Si₂Sn in I-4m2, -1.5% biaxial strain in the (001) plane / PBEsol / atomic volume: 24 Å³/atom
2H-Ag / PBE / single-crystal elastic constant C33: 145.8 GPa / single-crystal elastic constant C44: 21.82 GPa / Hill-averaged Poisson ratio: 0.360 / vL (polycrystal): 3.580 km/s / polycrystalline shear wave velocity: 1.675 km/s / Debye temperature ΘD from the average sound velocity: 214.9 K; vs experimental value: Ag (Fm-3m): longitudinal speed of sound 3.65 km/s (isotropic), transverse speed of sound 1.61 km/s (polycrystal, 295 K), Debye temperature 215 K (representative value); Ag (fcc, Fm-3m): Poisson's ratio 0.37 (annealed)
GaIn₇ in Cmmm, +1.5% uniaxial strain along [100] / PBE (remark: doubtful) / strain energy: 0.413 meV atom⁻¹
O₅Ta₂ in Cm, +1.6% uniaxial strain along [001] / PBE / effective mass of electrons: 2.29 mₑ
SnSi3 in R3m / GW (G0W0 from PBE) / calculated band gap: 0.6 eV
GeMoSi₃Ti₃ in Pm, -1% uniaxial strain along [100] / r2SCAN / unit-cell edge length a: 4.416 angstrom / cell parameter along the b axis: 3.541 angstrom / length of lattice vector c: 7.520 angstrom / D_calc: 5.597 g/cm³ / mean NN distance: 2.568 angstrom / shortest Ge–neighbor distance in the first coordination shell: 2.617 angstrom
C15 MgZn₂ / r2SCAN / N(E) within ~0.2 eV of EF: 0.212 states/eV per atom
Co₇Fe₈Pt in P4/mmm / EAM (force field) / B0: 198 GPa